How well do first-principles methods describe C5H6IN3O2 (P212121)?

Band gap. Calculations give 1.28 eV with DFT (LDA), 2.55 eV with HSE06+D3(BJ), 1.26 eV with rVV10, 1.41 eV with vdW-DF3-opt1, 1.49 eV with r²SCAN+D4+SOC, 1.69 eV with r²SCAN+D3(BJ) and 1.71 eV with r²SCAN+rVV10. Experiment gives 2.53 eV (optical gap, UV-Vis transmission cutoff).

Volume. Calculations give 12.19 Å³/atom with HSE06+D3(BJ), 11.91 Å³/atom with r²SCAN+rVV10, 12.06 Å³/atom with r²SCAN+D3(BJ) and 12 Å³/atom with rVV10. In the lab it is 12.28 Å³/atom (173 K, diffraction).